{"formula": "ZrNBr", "sg": "P4/nmm", "xc": "rVV10+U", "atomic volume [Å³/atom]": 19.7, "lab value": "ZrNBr (Pmmn): volume 21.37 Å³/atom (diffraction)"}